Computed values

r²SCAN+rVV10 predicts that the (0001) surface of BaCdInBi2 in P63/mmc has a work function Φ of 4.12 eV.
r2SCAN predicts that the Au₄MnSc(1 1 0) surface in P4/mmm has a work function Φ of 4.44 eV.
r2SCAN predicts that the GaCo₃Zr₃Si₂(1 2 1) surface in Pnma has a work function Φ of 4.08 eV.
r2SCAN gives the MnMo₂B₄(1 1 2) surface in Immm a work function Φ of 4.75 eV.
r2SCAN predicts that the AlW₄(2 1 0) surface in I4/m has a work function Φ of 4.64 eV.
r²SCAN+rVV10 gives the SnHg₂Pd(3 1 2) surface in Cmce a work function Φ of 4.32 eV.
r2SCAN predicts that the L11 CuPt(02-21) surface has a work function Φ of 5.17 eV.
r2SCAN predicts that the B2 AuMg(1 1 0) surface in Pm-3m has a work function Φ of 4.10 eV.
r2SCAN gives the Fe₃VSc₂(10-12) surface in P6₃/mmc a work function Φ of 3.37 eV.
r2SCAN predicts that the CmNi(1 1 1) surface in Cmcm has a work function Φ of 3.21 eV.
r2SCAN predicts that the (101) surface of Cr3Te4 in C2/m has a work function Φ of 4.75 eV. In experiments on Cr3Te4 (C2/m), the work function is 5.49 eV (film, 7 nm, synchrotron photoemission).
r2SCAN predicts that the Pb₄Pd₄CoZr₄(0 0 1) surface in P-42m has a work function Φ of 4.02 eV.
r2SCAN predicts that the (201) surface of LaNb2O6 in Pnma has a work function Φ of 2.79 eV.
PBEsol gives the Co₂TaZr(2 1 -1) surface in P2₁/m (without spin polarization) a work function Φ of 4.33 eV.
r2SCAN predicts that the MnThSi₂(1 7 0) surface in Cmcm has a work function Φ of 3.85 eV.
r2SCAN gives the Ni₄FeHf(1 0 0) surface in F-43m a work function Φ of 4.56 eV.
r2SCAN gives the CrNi₂S₄(0 0 1) surface in Imma a work function Φ of 5.53 eV.
r2SCAN predicts that the MAB phase manganese aluminium boride(0 6 1) surface has a work function Φ of 4.39 eV.
r2SCAN predicts that the NiHfSi(2 1 0) surface in Pnma (without spin polarization) has a work function Φ of 4.36 eV.
r2SCAN gives the MoIr₂O₆(1 1 0) surface in P4₂/mnm a work function Φ of 5.35 eV.
r2SCAN predicts that the Pt₃NiMn₄(1 1 2) surface in I4/mmm has a work function Φ of 4.40 eV.
r2SCAN gives the Sc₃B₄C(1 3 -4) surface in C2/m a work function Φ of 3.71 eV.
r2SCAN gives the MnHfP(2 1 0) surface in Pnma a work function Φ of 4.05 eV.
r2SCAN gives the (01-15) surface of Mn2Co2Si in R-3m a work function Φ of 4.70 eV.
r2SCAN gives the Pd₁₁Ni₃Sb₂(1 0 -1) surface in C2/m a work function Φ of 4.73 eV.
r2SCAN predicts that the (001) surface of NiFe5B16N16S6 in C2 has a work function Φ of 5.28 eV.
r2SCAN gives the (010) surface of Mn5ZnN2 in Cmmm a work function Φ of 3.68 eV.
PBEsol predicts that the Fe₂LaSi₂(1 0 3) surface in I4/mmm (without spin polarization) has a work function Φ of 3.86 eV.
r2SCAN predicts that the tetragonal pentamolybdenum trisilicide(1 0 0) surface in I4/mcm has a work function Φ of 4.07 eV.
r2SCAN gives the Pd₂CoMn₃(1 0 3) surface in P4/mmm a work function Φ of 4.31 eV.
r2SCAN gives the Pd₈Sb(1 0 0) surface in I4/mmm a work function Φ of 4.86 eV.
r2SCAN predicts that the Ni₂FeGe₃(1 2 0) surface in Pnma has a work function Φ of 4.69 eV.